First-principles data

Ti2SiGe (space group P-6m2) by PBEsol (remark: without LO-TO splitting) → highest optical phonon frequency at Γ 409 cm⁻¹
PbSi5C3Ge3 (space group P3m1) by PET-OMat-S (machine-learned potential) (remark: without LO-TO splitting) → highest optical phonon frequency at Γ 762 cm⁻¹
ZrO<sub>2</sub> (space group P4<sub>2</sub>/nmc) by PBE (remark: without LO-TO splitting) → highest optical phonon frequency at Γ 621 cm⁻¹; vs experiment: highest zone-centre phonon = 648 cm⁻¹ (tetragonal, powder, Raman spectroscopy)
ordered In<sub>0.5</sub>Al<sub>0.5</sub>P (space group P-4m2), under biaxial strain of +1% in the (001) plane by PBE (remark: without LO-TO splitting) → highest optical phonon frequency at Γ 392 cm⁻¹
PbHgTe2 (space group R-3m) by PET-OMat-S (machine-learned potential) (remark: without LO-TO splitting) → highest optical phonon frequency at Γ 101 cm⁻¹
CoIr<sub>2</sub>Si<sub>6</sub> (space group P-3m1) by MACE-MPA-0 (machine-learned potential) (remark: without LO-TO splitting) → highest optical phonon frequency at Γ 356 cm⁻¹
Co<sub>3</sub>Ir<sub>2</sub>Si<sub>10</sub> (space group R-3m) by PBEsol (remark: without LO-TO splitting) → highest optical phonon frequency at Γ 375 cm⁻¹
CaSrSn2Se6 (space group P4/mmm) by SevenNet-l3i5 (machine-learned potential) (remark: without LO-TO splitting) → highest optical phonon frequency at Γ 247 cm⁻¹
TiCrC (space group P3m1) by SevenNet-0 (machine-learned potential) (remark: without LO-TO splitting) → highest optical phonon frequency at Γ 602 cm⁻¹
AlSb (space group R-3m), under 8 GPa by LDA (remark: without LO-TO splitting) → highest optical phonon frequency at Γ 232 cm⁻¹; vs experiment: AlSb (F-43m) at ambient pressure: highest zone-centre phonon = 319 cm⁻¹ (infrared reststrahlen reflectivity)
B6P (space group R-3m), at 3 GPa by AM05 (remark: without LO-TO splitting) → highest optical phonon frequency at Γ 1078 cm⁻¹
B1 InSb, under biaxial strain of +0.5% in the (001) plane by r2SCAN (remark: without LO-TO splitting) → highest optical phonon frequency at Γ 105 cm⁻¹; vs experiment: unstrained InSb (F-43m): highest zone-centre phonon = 184.8 cm⁻¹
Ni<sub>12</sub>CdAl<sub>3</sub> (space group P4/mmm) by PET-OMat-S (machine-learned potential) (remark: without LO-TO splitting) → highest optical phonon frequency at Γ 329 cm⁻¹
L12 Pt3Sn (space group Pm-3m) by PET-OMAD-S (machine-learned potential) (remark: without LO-TO splitting) → highest optical phonon frequency at Γ 171 cm⁻¹
Cd<sub>6</sub>S<sub>5</sub>Se (space group P3m1) by SevenNet-0 (machine-learned potential) (remark: without LO-TO splitting) → highest optical phonon frequency at Γ 273 cm⁻¹
BiOF (space group R-3m), under biaxial strain of -1.2% in the (0001) plane by PBEsol (remark: without LO-TO splitting) → highest optical phonon frequency at Γ 470 cm⁻¹